Formula	Space group	Case	experimental value	Functional	Remark	Result
NiPdIn2	C2/m, no. 12	-	-	LDA	doubtful: it includes the strain energy of another functional's geometry	ΔE_f -0.36 eV atom⁻¹
Sc2In2AlN5	Imm2, no. 44	-	-	PBEsol	-	electron effective mass m* 0.37 m_e
MoC	P63/mmc	-	-	MACE-MPA-0 (machine-learned potential)	-	V/N 10.3 Å³/atom
InCuNiSn	Pmn2_1, no. 31	same cell size and shape as AgCuNiSn	-	PBE	-	average nearest-neighbor distance 2.649 Å; mean distance d_avg of the 12 nearest atoms from the In site 2.823 Å
Janus SnSSe	-	-	-	r²SCAN+D3(BJ)	-	ρ_calc 5.169 g/cc; average nearest-neighbor distance 2.628 Å; lattice parameter a 3.743 Å; unit-cell edge length c 6.084 Å; mean distance d_avg of the 6 nearest atoms from the Sn site 2.642 Å
ordered Al0.25In0.75N	Pm-3m, no. 221	-	-	r2SCAN	-	isotropic shear modulus μ (Hill approximation) 120.3 GPa; Hill Young's modulus E_H 300.9 GPa; single-crystal elastic constant C11 309.8 GPa; single-crystal elastic constant C12 147.2 GPa; single-crystal elastic constant C44 156.4 GPa
Sn3PbS4	Pm-3m	-	-	PBEsol	-	ρ_calc 5.939 g/cc; average nearest-neighbor distance 2.891 Å; lattice parameter a 5.783 Å; mean distance d_avg of the 6 nearest atoms from the S site 2.891 Å
V7NiO12F4	Cm, no. 8	-	-	PBE+U	-	ΔE_f -2.53 eV atom⁻¹
hafnium germanate (HfGeO4)	I-4m2, no. 119	-	-	HSE06@PBE	-	calculated bandgap 4.25 eV
sodium disulfide (NaS)	P6_3/mmc, no. 194	at p = 6 GPa	NaS (R-3m) at ambient pressure: volume 26.23 Å³/atom (diffraction)	r2SCAN	-	V/N 18.8 Å³/atom
Ge2Ga2Te5	P-3m1, no. 164	-	-	r²SCAN+rVV10	-	electronic density of states near the Fermi level (within about 0.2 eV) 0.339 states/eV per atom
TaMoN2	P-3m1, no. 164	+1.6% equibiaxial strain in (10-10)	-	PBE	-	electronic density of states near the Fermi level (within about 0.2 eV) 0.417 states/eV per atom; mean Fermi speed 5.801 10⁵ m/s; strain energy 11.33 meV per atom; ⟨σ_∥⟩ (tension positive) 10.51 GPa